Crystal, Space group, Case, Method, Result, experiment
double perovskite YNaCs₂Br₆, -, -, GGA-PBEsol, average volume per atom 35.4 Å3/atom, volume 36.12 Å³/atom (diffraction)
manganese silicon nitride (MnSiN₂), "Cm, no. 8", uniaxial strain ε = -4.5% along [001], SevenNet-0+D3(BJ) (machine-learned potential), average volume per atom 9.6 Å3/atom, unstrained MnSiN2 (Pna21): volume 10.83 Å³/atom (diffraction)
InAlSc₂N₄, "Imma, no. 74", at p = 9 GPa, r²SCAN, theoretical smallest direct gap 1.278 eV, -
chalcopyrite-type zinc tin antimonide, -, at p = 1 GPa, r2SCANh, theoretical band-gap energy 0.71 eV, ZnSnSb2 (I-42d) at ambient pressure: band gap 0.4 eV
hafnium titanate (HfTiO₄), "I4̄m2, no. 119", "biaxial ε∥ = +0.5%, (110) plane", CHGNet 0.3.0 (machine-learned potential), average volume per atom 13.0 Å3/atom, -
Ga2AlAs3, I-4m2, +3% uniaxial strain along [110], SevenNet-l3i5+D3(BJ) (machine-learned potential), energy difference ΔE with respect to the unstrained lattice 3.405 meV/atom; σ_uniaxial (tensile > 0) 1.681 GPa, -
NbHf₄N₅, "I4/mmm, no. 139", -, DFT-LDA, average DOS within approximately ±0.2 eV of the Fermi level 0.281 states/eV per atom, -
Sc₃Y₂N₅, "C2/m, no. 12", -, r²SCAN, average volume per atom 12.8 Å3/atom, -